At the mBJ level, theta-aluminium oxide (at 7.5 GPa) shows a theoretical direct gap E_g,dir of 7.044 eV. Experimentally, Al2O3 (R-3c) at ambient pressure has a band gap of 8.8 eV.
According to Stillinger-Weber (force field), ordered ZnS0.75Se0.25 (space group P3m1, No. 156) (+2% uniaxial strain along [11-20]) has an elastic strain energy of 2.057 meV/atom and an applied uniaxial stress (σ > 0 for tension) of 1.683 GPa.
According to GGA-PBE, CaFe6Bi2 (space group P3m1, No. 156) has a magnetic moment per atom of 1.73 μ_B/atom.
According to MACE-MPA-0 (machine-learned potential), LaYSc2O6 (space group P4/mmm, No. 123) has a lowest zone-center optical phonon frequency (negative if imaginary) of -198.3 1/cm.
According to GGA-PBEsol, ordered Cd0.5Hg0.5S (space group P3m1, No. 156) (+2.4% biaxial strain in the (10-10) plane) (remark: doubtful: the gap is so narrow that the bands may be crossed or inverted) has a theoretical direct gap E_g,dir of 0.033 eV.
At the GGA-PBE level, hexagonal molybdenum monophosphide (+2.4% biaxial strain in the (0001) plane) (remark: without LO-TO splitting) shows a maximum zone-center phonon frequency (no LO-TO splitting) of 385 1/cm. When unstrained MoP (P-6m2) is measured, the highest zone-centre phonon is 409 cm⁻¹ (single crystal, Raman at room temperature).
At the GGA-PBE level, BaCdMoWO8 (space group I-4) (remark: doubtful) shows a hole eff. mass (directional harmonic avg.) of 2.166 m₀.
At the GGA-PBE level, w-boron nitride (space group P63mc, No. 186) (+1.5% uniaxial strain along [0001]) shows a theoretical direct gap E_g,dir of 7.956 eV. When BN (hexagonal (layered), P63/mmc) is measured, the smallest direct gap is 6.42 eV (film, 300 K, photocurrent excitation spectroscopy).
At the r²SCAN level, In4Al2P3Sb3 (space group P3m1, No. 156) (+2.25% uniaxial strain along [0001], other dimensions held) shows an elastic strain energy of 5.148 meV/atom and an applied uniaxial stress (σ > 0 for tension) of 2.491 GPa.
At the SevenNet-0 (machine-learned potential) level, Nb4CN3 (space group P-3m1, No. 164) shows a B_0 of 285 GPa.
At the GGA-PBEsol level, cobalt monoboride (CoB) (space group Pnma, No. 62) (remark: doubtful) shows a D(E) averaged from about 0.2 eV below to about 0.2 eV above E_F of 0.215 states/eV per atom.
According to GGA-PBE, CdMg3Sn2O8 (space group Imm2, No. 44) has a conduction-band effective mass of 0.26 m₀.
According to GGA-PBE, IrCuAl6 (space group P-6m2, No. 187) (at 1.5 GPa) has a theoretical electronic band gap of 0.00 eV.
According to r²SCAN, SrCr2F10 (space group C2) has a maximum local spin moment of 1.960 Bohr magnetons.
At the GGA-PBE level, MnFePdNi5 (space group Amm2, No. 38) (+1.5% biaxial strain in the (001) plane) shows a magnetic moment per atom of 1.22 μ_B/atom.
According to PBE+D3(BJ), NaCuO (space group I4/mmm, No. 139) has a cell volume per atom of 14.9 A^3/atom. Experiment gives it a volume of 15.27 Å³/atom (diffraction).
According to PET-OMat-S (machine-learned potential), BaSrZr2S6 (space group P-6m2, No. 187) has an E_form of -1.70 eV per atom.
According to revTPSS, Mg2AsI (space group R3m, No. 160) (at 2 GPa) has a cell volume per atom of 29.6 A^3/atom.
At the GGA-PBEsol level, MnRu2Ge (space group Fm-3m, No. 225) (remark: not the ground state) shows a magnetic moment per atom of 0.76 μ_B/atom.
According to GGA-PBE, Na5AuO2S (space group P4/mmm, No. 123) (-1.6% biaxial strain in the (001) plane) has a conduction-band effective mass of 0.48 m₀.
According to PBE+U, Na2ZnCrF7 (space group Imma) has a maximum local spin moment of 2.920 Bohr magnetons.
At the MACE-MPA-0 (machine-learned potential) level, ordered PbSe0.5Te0.5 (space group P3m1, No. 156) (remark: without LO-TO splitting) shows a maximum zone-center phonon frequency (no LO-TO splitting) of 110 1/cm.
At the GGA-PBEsol level, PdNi (space group P-3m1, No. 164) (-3% biaxial strain in the (0001) plane) shows an ε_⊥ (normal to the (0001) plane) of 2.947 %.
At the PBE+U level, MgMnGeO5 (space group C2/c, No. 15) shows a magnetic moment per atom of 0.38 μ_B/atom.
At the GGA-PBEsol level, Rb2PtF6 (space group P-3m1) (remark: doubtful: it includes the strain energy of another functional's geometry) shows an E_form of -2.17 eV per atom.
At the LDA level, CdI2-type iron diiodide (+1% uniaxial strain along [11-20]) shows a D(E) averaged from about 0.4 eV below to about 0.4 eV above E_F of 1.296 states/eV per atom and a maximum local spin moment of 3.248 Bohr magnetons. As measured, unstrained FeI2 (P-3m1) has an ordered moment of 3.7 μB (for Fe).
According to PW91, alpha-caesium lead bromide (+1.6% uniaxial strain along [111], other dimensions held) has a theoretical electronic band gap of 1.76 eV.
According to GGA-PBE, ordered Ta0.5Nb0.5 (space group R-3m, No. 166) has a D(E) averaged from about 0.2 eV below to about 0.2 eV above E_F of 1.377 states/eV per atom and a Fermi velocity averaged over the Fermi surface of 4.668 10⁵ m/s.
According to GGA-PBEsol, PdAuAg6 (space group P4/mmm, No. 123) (-2.4% biaxial strain in the (001) plane) has a D(E) averaged from about 0.2 eV below to about 0.2 eV above E_F of 0.206 states/eV per atom, an elastic strain energy of 7.326 meV/atom and a direction-averaged in-plane stress σ_ip (positive for tension) of -3.221 GPa.
According to GGA-PBE, MgCdHf2O6 (space group R3, No. 146) has a conduction-band effective mass of 0.45 m₀.
At the GGA-PBE level, ordered In0.5Ga0.5P (space group Cm, No. 8) shows a hole eff. mass (directional harmonic avg.) of 0.183 m₀.
According to GFN1-xTB (tight binding), In2PAs (space group P3m1) has a cell volume per atom of 27.3 A^3/atom.